Relaxed structures from a DFT study of Pt on Sr's site in SrBi2Ta2O9 (Cmc21)

They can include metastable forms and reference structures, such as a clean host or a free molecule. Learned potentials proposed many of the starting structures, and made any amorphous part.

A periodic cell (Bi16O72PtSr7Ta16), relaxed in DD-RSH-CAM with forces of up to 0.22 eV/Å left:
112
Lattice="0 0 -11.1166 0 11.1055 -5.5583 12.5713 -2.7764 0" pbc="T T T"
O 1.711 8.318 -15.456
O 10.571 8.279 -15.451
O 6.227 8.496 -15.117
O 8.705 4.549 -14.162
O 12.569 3.915 -14.098
O 3.924 7.279 -14.132
Ta 10.53 4.169 -14.035
Ta 2.094 6.941 -14.021
Sr 0.07 9.737 -14.04
Bi 4.99 3.938 -13.388
Bi 7.536 6.719 -13.427
Bi 5.034 9.504 -13.412
O 10.475 2.714 -12.757
O 2.054 5.519 -12.712
O 10.922 5.498 -12.672
O 10.463 8.247 -12.715
O 1.702 8.304 -12.686
O 6.213 2.574 -12.344
O 6.345 5.348 -12.35
O 6.239 8.134 -12.346
O 8.711 0.999 -11.381
O 3.874 3.757 -11.371
O 8.704 6.489 -11.364
O 3.921 9.333 -11.369
Pt 10.795 -1.433 -11.338
Ta 10.531 1.454 -11.281
O 12.547 1.669 -11.332
Sr 0.094 6.939 -11.252
Ta 10.531 6.865 -11.259
Ta 2.099 9.724 -11.252
O 0.003 9.934 -11.335
Ta 2.027 4.09 -11.245
Bi 7.553 -1.184 -10.621
Bi 5.014 1.58 -10.613
Bi 7.546 4.361 -10.647
Bi 5.03 7.132 -10.637
O 10.476 2.813 -9.967
O 2.055 5.564 -9.953
O 10.484 8.347 -9.978
O 2.097 -0.042 -9.877
O 10.918 -0.011 -9.915
O 1.694 2.813 -9.858
O 10.932 5.57 -9.88
O 1.701 8.338 -9.905
O 6.352 0.183 -9.551
O 6.223 2.95 -9.561
O 6.353 5.725 -9.574
O 6.228 8.498 -9.568
O 8.727 -1.035 -8.615
O 3.888 1.753 -8.597
O 12.57 3.898 -8.572
O 8.71 4.554 -8.606
O 3.922 7.277 -8.6
Ta 2.044 1.394 -8.52
Sr 0.054 4.157 -8.473
Ta 10.531 4.158 -8.488
Ta 2.09 6.933 -8.485
Sr 0.085 9.728 -8.464
O 12.565 -1.633 -8.405
Ta 10.552 -1.399 -8.366
Bi 5.026 3.942 -7.858
Bi 7.541 6.725 -7.861
Bi 7.542 1.189 -7.845
Bi 5.001 9.499 -7.829
O 10.499 2.702 -7.209
O 2.064 5.503 -7.168
O 10.573 8.258 -7.202
O 2.075 -0.03 -7.143
O 10.89 -0.037 -7.097
O 1.712 2.75 -7.115
O 10.926 5.469 -7.111
O 1.713 8.267 -7.138
O 6.361 -0.206 -6.796
O 6.224 2.577 -6.785
O 6.364 5.345 -6.795
O 6.221 8.122 -6.785
O 8.697 1.014 -5.808
O 12.569 1.614 -5.786
O 3.923 3.792 -5.797
O 8.747 6.547 -5.846
O 3.89 9.307 -5.821
O 0.031 9.797 -5.793
Sr 0.1 1.359 -5.715
Ta 10.518 1.418 -5.707
Ta 2.091 4.126 -5.695
Ta 10.59 6.805 -5.712
Sr 0.105 6.903 -5.691
Ta 2.044 9.728 -5.689
Bi 7.518 -1.206 -5.084
Bi 7.524 4.337 -5.074
Bi 5.017 7.14 -5.077
Bi 4.992 1.58 -5.041
O 2.086 0.012 -4.381
O 10.92 0.027 -4.362
O 1.7 2.789 -4.356
O 10.513 2.819 -4.402
O 2.053 5.565 -4.379
O 10.925 5.548 -4.329
O 6.344 0.178 -4.009
O 6.214 2.95 -3.999
O 6.363 5.737 -4.019
Ta 10.554 -1.378 -3.066
O 8.726 -1.024 -3.055
O 0.019 1.136 -3.113
O 3.879 1.756 -3.04
Ta 2.031 1.393 -2.857
Sr 0.072 4.183 -2.928
Bi 7.53 1.178 -2.298
O 2.111 -0.088 -1.636
O 10.927 0.002 -1.624
O 1.699 2.789 -1.607
O 6.348 -0.201 -1.231

A periodic cell (Bi16O72PtSr7Ta16, charge -1, net moment 1 μB), relaxed in DD-RSH-CAM with forces of up to 0.11 eV/Å left:
112
Lattice="0 0 -11.1166 0 11.1055 -5.5583 12.5713 -2.7764 0" pbc="T T T"
O 1.661 8.394 -15.479
O 10.419 8.31 -15.438
O 6.236 8.509 -15.11
O 8.699 4.559 -14.172
O 3.881 7.343 -14.156
O 0.01 6.712 -14.128
Sr 0.006 9.756 -14.059
Ta 10.53 4.18 -14.029
Ta 2.054 6.951 -14.044
Bi 4.989 3.953 -13.396
Bi 7.533 6.742 -13.409
Bi 5.01 9.513 -13.406
O 2.061 5.48 -12.781
O 10.524 2.792 -12.704
O 10.908 5.558 -12.7
O 1.67 8.284 -12.67
O 10.514 8.322 -12.699
O 1.596 2.686 -12.612
O 6.218 2.6 -12.336
O 6.344 5.37 -12.328
O 6.201 8.135 -12.341
O 8.685 1.033 -11.363
O 3.851 3.761 -11.424
O 8.677 6.565 -11.369
O 3.889 9.333 -11.377
O 0.006 4.455 -11.326
Ta 10.502 6.958 -11.263
Ta 2.054 9.713 -11.267
O 0.007 9.947 -11.322
Ta 10.536 1.343 -11.239
Ta 2.012 4.153 -11.224
Sr 12.552 4.175 -11.243
Bi 7.553 -1.185 -10.6
Bi 5.015 1.593 -10.608
Bi 7.537 4.374 -10.63
Bi 5.017 7.148 -10.626
O 2.154 0.052 -9.978
O 2.087 5.645 -9.992
O 10.862 0.063 -9.862
O 10.513 2.813 -9.935
O 10.887 5.576 -9.904
O 1.687 8.394 -9.876
O 10.522 8.359 -9.937
O 1.739 2.907 -9.79
O 6.211 2.974 -9.566
O 6.347 5.747 -9.562
O 6.222 8.507 -9.561
O 6.346 0.187 -9.55
O 8.688 -0.983 -8.584
O 3.893 1.763 -8.575
O 8.681 4.536 -8.576
O 0.008 6.711 -8.575
O 3.881 7.34 -8.56
Ta 10.545 -1.372 -8.519
O 0.004 1.162 -8.485
Ta 2.042 1.408 -8.498
Sr 12.56 1.392 -8.45
Ta 10.508 4.172 -8.475
Ta 2.053 6.942 -8.457
Sr 12.534 6.905 -8.504
Bi 7.564 1.156 -7.848
Bi 5.009 3.953 -7.833
Bi 7.538 6.729 -7.847
Bi 5.013 9.513 -7.824
O 2.065 -0.08 -7.221
O 2.056 5.476 -7.203
O 10.372 8.245 -7.207
O 10.889 -0.016 -7.113
O 1.692 2.708 -7.069
O 10.538 2.749 -7.15
O 10.927 5.534 -7.116
O 1.624 8.264 -7.075
O 6.342 -0.186 -6.78
O 6.207 2.567 -6.783
O 6.347 5.352 -6.784
O 6.235 8.129 -6.767
O 8.677 1.016 -5.801
O 3.899 3.78 -5.806
O 0.014 4.378 -5.761
O 8.675 6.533 -5.795
O 3.922 9.26 -5.762
O 0.006 10.107 -5.802
Sr 12.563 -1.407 -5.697
Ta 10.511 1.351 -5.686
Ta 2.055 4.112 -5.662
Sr 12.562 4.117 -5.689
Ta 10.484 6.958 -5.694
Ta 2.106 9.72 -5.739
Bi 7.542 -1.193 -5.05
Bi 5.043 1.602 -5.086
Bi 7.555 4.366 -5.056
Bi 5.029 7.142 -5.075
O 2.066 0.11 -4.468
O 10.525 2.797 -4.373
O 2.069 5.614 -4.424
O 10.947 5.586 -4.376
O 10.907 0.001 -4.345
O 1.685 2.812 -4.286
O 6.344 0.182 -3.999
O 6.232 2.952 -4.004
O 6.365 5.741 -4.001
O 8.672 -1.021 -3.047
O 0.001 1.102 -2.99
O 3.869 1.848 -2.984
Ta 10.496 -1.379 -2.869
Ta 2.092 1.304 -2.875
Sr 12.569 1.393 -2.896
Bi 7.539 1.197 -2.263
O 2.474 -0.321 -1.868
O 10.831 0.042 -1.618
O 6.346 -0.178 -1.201
Pt 0.516 1.027 -0.651

A periodic cell (Bi16O72PtSr7Ta16, charge -2), relaxed in DD-RSH-CAM with forces of up to 0.27 eV/Å left:
112
Lattice="0 0 -11.1166 0 11.1055 -5.5583 12.5713 -2.7764 0" pbc="T T T"
O 1.686 8.338 -15.469
O 10.585 8.242 -15.431
O 6.246 8.495 -15.106
O 8.686 4.55 -14.158
O 3.902 7.3 -14.152
Ta 10.538 4.232 -14.083
O 0.013 6.693 -14.136
Sr 12.561 6.985 -14.072
Ta 2.067 6.943 -14.026
Bi 5.026 3.948 -13.389
Bi 7.567 6.733 -13.418
Bi 5.06 9.514 -13.398
O 10.522 2.724 -12.796
O 10.516 8.238 -12.779
O 2.047 5.517 -12.728
O 10.921 5.514 -12.684
O 1.679 8.302 -12.694
O 6.239 2.576 -12.35
O 6.365 5.352 -12.356
O 6.242 8.122 -12.347
O 8.689 1.036 -11.39
O 3.875 3.767 -11.4
O 8.691 6.52 -11.369
O 3.911 9.351 -11.395
O 12.546 1.658 -11.326
Sr 0.021 6.95 -11.252
Ta 2.08 9.721 -11.269
O 0.013 9.927 -11.327
Pt 10.764 -1.417 -11.241
Ta 10.533 1.468 -11.231
Ta 2.026 4.093 -11.25
Ta 10.527 6.93 -11.238
Bi 7.598 -1.187 -10.621
Bi 5.049 1.573 -10.596
Bi 7.596 4.386 -10.624
Bi 5.055 7.128 -10.621
O 10.444 2.972 -10.081
O 10.487 8.478 -10.127
O 2.076 5.566 -9.97
O 2.084 -0.03 -9.9
O 10.913 5.627 -9.868
O 1.727 8.324 -9.922
O 1.72 2.834 -9.849
O 10.803 0.302 -9.667
O 6.236 2.97 -9.562
O 6.361 5.722 -9.581
O 6.233 8.512 -9.568
O 6.377 0.195 -9.547
O 8.7 -1.071 -8.602
O 3.888 1.74 -8.603
O 8.697 4.571 -8.577
O 0.007 6.671 -8.609
O 3.927 7.26 -8.594
O 12.564 -1.574 -8.471
Ta 2.038 1.396 -8.516
Ta 2.092 6.917 -8.488
Sr 0.092 9.66 -8.5
Ta 10.558 -1.357 -8.409
Ta 10.532 4.141 -8.447
Sr 0.052 4.158 -8.413
Bi 7.588 1.171 -7.812
Bi 5.063 3.954 -7.847
Bi 7.622 6.735 -7.826
Bi 5.036 9.507 -7.811
O 10.419 7.716 -7.725
O 10.502 2.619 -7.274
O 2.052 -0.041 -7.171
O 2.064 5.474 -7.183
O 1.709 2.725 -7.094
O 1.721 8.244 -7.139
O 10.876 -0.118 -6.998
O 10.944 5.353 -7.047
O 6.389 -0.214 -6.78
O 6.24 2.565 -6.791
O 6.384 5.346 -6.792
O 6.245 8.138 -6.767
Ta 10.589 6.978 -5.859
O 0.029 9.829 -5.869
O 8.677 1.013 -5.789
O 12.567 1.603 -5.776
O 3.912 3.772 -5.788
O 8.73 6.581 -5.849
O 3.889 9.311 -5.82
Sr 0.015 1.351 -5.657
Ta 2.082 4.117 -5.679
Sr 0.043 6.916 -5.668
Ta 2.037 9.727 -5.695
Ta 10.525 1.336 -5.627
Bi 7.574 4.368 -5.061
Bi 5.031 7.157 -5.066
Bi 7.601 -1.209 -5.012
Bi 5.042 1.577 -5.039
O 2.07 0.018 -4.397
O 10.51 2.845 -4.441
O 2.075 5.573 -4.397
O 10.913 5.584 -4.362
O 10.877 0.051 -4.267
O 1.662 2.786 -4.336
O 6.376 0.174 -3.996
O 6.24 2.961 -4.01
O 6.375 5.745 -4.018
O 12.556 -1.692 -3.061
O 8.716 -1.106 -2.999
O 3.869 1.753 -3.049
Ta 2.03 1.386 -2.86
Sr 12.558 1.388 -2.883
Ta 10.545 -1.551 -2.849
Bi 7.585 1.185 -2.267
O 2.144 -0.101 -1.655
O 10.887 -0.041 -1.577
O 1.686 2.774 -1.601
O 6.361 -0.181 -1.233

A periodic cell (Bi16O72PtSr7Ta16, charge +3, atomic moments summing to 0.9 μB), relaxed in r2SCAN with forces of up to 0.25 eV/Å left:
112
Lattice="0 0 -11.1166 0 11.1055 -5.5583 12.5713 -2.7764 0" pbc="T T T"
O 10.388 8.237 -15.384
O 1.618 8.481 -15.427
O 6.343 8.363 -15.123
O 8.653 4.528 -14.208
O 0.004 6.688 -14.07
O 3.916 7.34 -14.15
Ta 10.493 4.195 -14.049
Ta 2.078 6.986 -14.043
Sr 12.537 6.992 -13.956
Bi 5.073 3.971 -13.603
Bi 5.039 9.539 -13.566
Bi 7.549 6.754 -13.535
O 2.134 5.398 -12.801
O 10.853 5.529 -12.658
O 10.417 8.301 -12.658
O 10.446 2.764 -12.641
O 1.692 8.218 -12.596
O 1.731 2.534 -12.427
O 6.356 2.695 -12.377
O 6.262 5.456 -12.353
O 6.307 8.223 -12.352
O 0.012 4.257 -11.361
O 4.043 3.843 -11.307
Ta 2.25 4.216 -11.252
O 8.593 6.559 -11.317
O 3.956 9.303 -11.334
Ta 2.102 9.684 -11.252
O 0.006 9.94 -11.3
O 8.556 1.05 -11.218
Ta 10.354 1.418 -11.248
Pt 0.108 2.234 -11.189
Sr 12.544 4.153 -11.211
Ta 10.44 6.908 -11.223
Bi 7.536 -1.263 -10.777
O 0.416 0.19 -10.838
Bi 5.058 1.498 -10.779
Bi 7.494 4.295 -10.786
Bi 5.003 7.122 -10.833
O 1.73 0.128 -10.148
O 11.025 -0.143 -10.007
O 2.109 5.67 -10.006
O 10.852 5.521 -9.876
O 10.498 8.296 -9.864
O 10.531 2.71 -9.829
O 1.751 2.914 -9.758
O 1.71 8.401 -9.824
O 6.269 0.044 -9.58
O 6.284 2.827 -9.558
O 6.21 5.599 -9.566
O 6.318 8.367 -9.59
O 3.887 1.514 -8.728
O 8.675 -0.933 -8.645
Ta 10.487 -1.42 -8.463
O 8.633 4.501 -8.526
O 0.014 6.72 -8.499
Ta 2.095 6.936 -8.454
Sr 12.534 6.958 -8.531
O 3.924 7.328 -8.533
Ta 2.044 1.427 -8.375
Sr 12.546 1.417 -8.378
Ta 10.467 4.189 -8.405
O -0.001 1.191 -8.319
Bi 7.454 6.771 -8.102
Bi 5.105 9.558 -8.095
Bi 7.529 1.201 -8.017
Bi 5.031 4.005 -7.979
O 2.135 -0.195 -7.304
O 2.115 5.441 -7.207
O 10.795 0.01 -7.125
O 10.493 2.77 -7.068
O 10.536 8.223 -7.074
O 1.834 2.665 -6.978
O 10.916 5.579 -7.035
O 1.63 8.284 -7.001
O 6.281 -0.109 -6.795
O 6.263 2.663 -6.786
O 6.243 5.446 -6.815
O 6.289 8.22 -6.822
Ta 2.266 9.636 -5.773
O 8.584 1.017 -5.724
Ta 10.436 1.327 -5.661
O 3.99 3.799 -5.707
Sr 12.546 4.05 -5.67
O 0.03 4.306 -5.737
O 8.467 6.577 -5.694
Sr 12.535 -1.384 -5.636
Ta 2.136 4.16 -5.613
Ta 10.241 6.914 -5.65
O 4.042 9.415 -5.607
Bi 7.584 -1.222 -5.243
Bi 4.992 1.534 -5.228
Bi 7.518 4.239 -5.241
Bi 5.092 7.032 -5.211
O 2.136 0.125 -4.489
O 2.1 5.702 -4.455
O 10.964 5.594 -4.365
O 10.826 -0.027 -4.303
O 10.519 2.77 -4.322
O 1.759 2.892 -4.18
O 6.262 0.026 -4.012
O 6.328 2.779 -4.011
O 6.26 5.554 -4.015
O 8.631 -1.133 -3.003
O 0.036 1.163 -3.016
O 3.936 1.761 -2.987
Ta 2.098 1.326 -2.912
Sr 12.531 1.377 -2.913
Ta 10.477 -1.424 -2.85
Bi 7.522 1.204 -2.482
O 2.229 -0.245 -1.743
O 10.771 0.003 -1.549
O 6.291 -0.107 -1.258

A periodic cell (Bi16O72PtSr7Ta16, charge +1, atomic moments summing to 0.9 μB), relaxed in r2SCAN with forces of up to 0.16 eV/Å left:
112
Lattice="0 0 -11.1166 0 11.1055 -5.5583 12.5713 -2.7764 0" pbc="T T T"
O 10.691 8.591 -15.759
O 1.642 8.36 -15.454
O 6.301 8.422 -15.117
O 3.935 7.328 -14.151
O 12.548 3.92 -14.069
O 8.647 4.563 -14.123
Ta 10.485 4.117 -13.995
Ta 2.093 6.96 -14.006
Sr 0.049 9.77 -14.01
Bi 5.026 9.552 -13.577
Bi 5.037 4.036 -13.528
Bi 7.544 6.785 -13.546
O 10.427 2.562 -12.859
O 10.438 8.131 -12.906
O 1.814 2.806 -12.673
O 2.101 5.568 -12.654
O 1.719 8.343 -12.65
O 10.853 5.416 -12.571
O 6.306 2.726 -12.319
O 6.27 5.487 -12.328
O 6.28 8.257 -12.342
O 8.646 0.995 -11.371
O 12.54 1.659 -11.328
O 3.961 3.836 -11.275
O 8.622 6.582 -11.334
Ta 10.487 6.911 -11.298
O 12.548 7.169 -11.33
O 3.962 9.381 -11.286
Ta 10.509 1.368 -11.19
Ta 2.096 4.118 -11.214
Sr 0.06 6.943 -11.206
Ta 2.119 9.732 -11.232
Bi 7.551 -1.206 -10.755
Bi 7.55 4.354 -10.763
Bi 5.002 7.122 -10.764
Bi 5.028 1.583 -10.746
O 10.425 2.955 -10.063
O 10.493 8.504 -10.073
O 2.053 5.587 -9.88
O 1.717 8.353 -9.857
O 2.182 -0.029 -9.839
O 1.719 2.826 -9.832
O 10.844 5.672 -9.805
O 10.814 0.205 -9.7
O 6.275 0.096 -9.557
O 6.252 5.649 -9.565
O 6.302 8.397 -9.562
O 6.325 2.865 -9.538
O 8.652 -1.11 -8.625
O 3.959 1.793 -8.551
O 8.618 4.552 -8.551
Ta 10.527 -1.349 -8.464
Ta 2.092 1.41 -8.499
O 12.535 3.956 -8.499
Ta 10.46 4.17 -8.498
O 3.956 7.295 -8.543
Sr 0.045 9.677 -8.479
O 0.021 1.185 -8.383
Sr 0.059 4.174 -8.422
Ta 2.116 6.952 -8.439
Bi 7.544 1.234 -7.992
Bi 5.034 3.974 -7.985
Bi 7.482 6.781 -8.036
Bi 5.051 9.566 -7.985
O 10.291 8.092 -7.353
O 10.431 2.618 -7.274
O 2.127 0.005 -7.086
O 1.754 2.769 -7.069
O 2.083 5.526 -7.088
O 1.694 8.313 -7.064
O 10.811 -0.141 -6.986
O 10.832 5.446 -6.985
O 6.268 -0.09 -6.814
O 6.31 2.673 -6.783
O 6.282 5.464 -6.774
O 6.298 8.24 -6.795
O 0.03 10.127 -5.863
O 8.622 0.995 -5.746
Sr 0.065 1.38 -5.716
Ta 10.464 1.409 -5.71
O 12.536 1.58 -5.747
O 3.964 3.792 -5.71
Ta 10.393 6.819 -5.673
Sr 0.047 6.876 -5.66
O 4.002 9.303 -5.724
Ta 2.184 9.72 -5.672
Ta 2.118 4.115 -5.649
O 8.575 6.617 -5.584
Bi 7.484 -1.209 -5.28
Bi 5.037 1.565 -5.209
Bi 7.525 4.326 -5.171
Bi 5.042 7.105 -5.2
O 10.448 2.931 -4.498
O 1.978 0.043 -4.306
O 1.661 2.752 -4.281
O 2.061 5.566 -4.322
O 10.871 0.097 -4.195
O 10.909 5.683 -4.241
O 6.254 0.072 -4.017
O 6.296 2.869 -3.989
O 6.25 5.625 -3.968
Ta 10.354 -1.363 -3.026
O 8.558 -1.007 -2.969
O 4.007 1.748 -3.013
Ta 2.19 1.4 -2.83
Sr 0.047 4.15 -2.828
O 12.569 -1.671 -2.633
Bi 7.518 1.247 -2.389
O 2.329 -0.08 -1.59
O 10.866 -0.237 -1.371
O 6.243 -0.063 -1.22
Pt 11.889 -1.898 -0.698
